Simulation summary

At the PBE level, H2 K1 Na1 Te2 in Pm shows a mean electron mass of 0.30 electron masses.
According to MACE-MPA-0 (machine-learned potential), Al2 N1 P1 in R3m (biaxial ε∥ = -1.5%, (0001) plane) has a volume of 14.8 Å³ per atom.
At the GW (G0W0@PBE) level, ordered W₀.₅Mo₀.₅S₂ in P6̄m2 shows a calculated band gap of 1.26 eV. Experiment gives W0.5Mo0.5S2 (alloy, P63/mmc) a band gap of 1.4 eV (photoluminescence at ambient conditions).
According to r²SCAN, inverse spinel nickel gallium oxide in Imma has a net moment of 0.00 μB per atom.
According to PBE+D3(BJ), BiSb (bismuth antimonide) in R3m has a lowest optical phonon at the zone centre (negative if imaginary) of 87.88 cm⁻¹.
According to HSE06, an isolated sheet of Bi1 In1 Nb2 S4 Se4 has a calculated smallest direct gap of 1.017 eV.
According to r²SCAN, Zn5SSe2Te2 in Imm2 has a density of 5.281 g/cm³, a mean distance to the nearest neighbour of 2.476 Å, a lattice constant a of 4.107 Å, a lattice constant b of 4.107 Å, a lattice constant c of 28.78 Å and a mean distance from the Zn site to its 4 nearest neighbours of 2.510 Å.
At the r²SCAN level, PbGe4Se3Te2 in R3m (-1.2% biaxial strain in the (0001) plane) shows a calculated smallest direct gap of 0.749 eV.
According to PET-OMat-S (machine-learned potential), C2 Hf1 N3 Nb4 in R3m has an energy of formation of -0.94 eV per atom.
According to HSE06, Al4TeSeS2 in P3m1 (+0.5% biaxial strain in the (0001) plane) has a calculated band gap of 1.10 eV.
At the MACE-MPA-0 (machine-learned potential) level, Hf2 Rh1 V1 in I4₁/amd shows an energy of formation of -0.44 eV per atom.
According to PET-OMat-S+D3(BJ) (machine-learned potential), ordered Hf₀.₅Zr₀.₅Se₂ in P3̄m1 (biaxial ε∥ = +1.5%, (0001) plane) has a lowest optical phonon at the zone centre (negative if imaginary) of 28.43 cm⁻¹.
According to PBE, Cs2CaSnBr6 in P4/mmm has a volume of 39.9 Å³ per atom.
At the rSCAN level, TiO₂ (titanium(IV) oxide) in Fd3̄m shows a calculated smallest direct gap of 3.994 eV. In the lab, TiO2 (anatase, I41/amd) shows a smallest direct gap of 3.5 eV.
At the r²SCAN level, ordered Mg₀.₈Cd₀.₂Se in R3m shows an energy of formation of -1.32 eV per atom.
According to PET-OMat-S (machine-learned potential), low quartz (silicon(IV) oxide) (biaxial ε∥ = -1.5%, (0001) plane) has a volume of 13.0 Å³ per atom. In the lab, unstrained SiO2 (P3221) shows a volume of 12.56 Å³/atom (diffraction).
At the PET-OMat-S (machine-learned potential) level, Al2 Ni1 Ti1 in Pmn2₁ shows a bulk modulus of 124 GPa.
According to PBE, B2 RuSc in Pm-3m has a volume of 16.6 Å³ per atom. When it is measured, the volume is 16.43 Å³/atom (diffraction).
According to MACE-MPA-0 (machine-learned potential), Al2 As1 In1 Sb2 in Cm has a lowest optical phonon at the zone centre (negative if imaginary) of 54.39 cm⁻¹.
At the MACE-MPA-0 (machine-learned potential) level, O6 Pb1 Sr1 Ti1 Zr1 in P4mm (+1.5% [001] uniaxial strain) shows an energy relative to the unstrained cell of 0.570 meV/atom and a uniaxial stress, positive in tension of 0.807 GPa.
According to PBE, ordered Sn₀.₂₅Ge₀.₇₅ in Cmcm has a volume of 26.9 Å³ per atom.
At the PBE level, Cl2 Li5 P1 S4 in Amm2 (biaxial ε∥ = +1%, (001) plane) shows a volume of 19.3 Å³ per atom.
According to PBE, rock-salt SnTe in Fm-3m has a longitudinal speed of sound in a polycrystal of 3.623 km/s, a transverse speed of sound in a polycrystal of 2.186 km/s and an elastic Debye temperature of 223.9 K. When it is measured, the longitudinal speed of sound is 3.23 km/s (298 K), the transverse speed of sound is 1750 m/s (ultrasonic pulse echo) and the Debye temperature is 175 K (cubic NaCl, calorimetric, 3-D Debye fit to heat capacity, 50 K to room temperature).
According to mBJ, Ge1 O6 Si1 Zr1 in P2 (at a pressure of 5 GPa) (remark: doubtful) has a hole mass (harmonic mean over directions) of 4.088 m_e.
According to PBE, A15 trivanadium silicide in Pm3̄n has a volume of 13.0 Å³ per atom. Measurements on V3Si (Pm-3n) find a volume of 13.24 Å³/atom (diffraction).
According to r²SCAN, Ba3ZrTi2O9 in Pmm2 (+2.4% biaxial strain in the (001) plane) (remark: doubtful) has a hole mass (harmonic mean over directions) of 1.337 m_e.
At the LDA level, Cd3SeTe2 in P3m1 (remark: doubtful: the gap is so narrow that the bands may be crossed or inverted) shows a calculated band gap of 0.04 eV.
According to WC, TaNb2CN2 in P-6m2 has a density of states within about 0.2 eV of the Fermi level of 0.397 states/eV per atom.
At the PET-OMat-S (machine-learned potential) level, akimotoite (magnesium metasilicate) in R3̄ (+2% [0001] uniaxial strain) shows an energy relative to the unstrained cell of 3.524 meV/atom and a uniaxial stress, positive in tension of 6.113 GPa.
At the PBEsol level, Co1 Ni1 Ru1 Si6 in P3m1 (at a pressure of 4.5 GPa) shows a lattice constant a of 3.789 Å, a lattice constant c of 9.454 Å, a density of 5.469 g/cm³ and a mean distance to the nearest neighbour of 2.296 Å.
According to PET-OMat-S (machine-learned potential), Mo2 Nb3 W2 in Fmm2 (remark: without LO-TO splitting) has a top optical phonon of 239 cm⁻¹.
At the PBEsol level, CrTiSiN in R3m shows a volume of 11.4 Å³ per atom.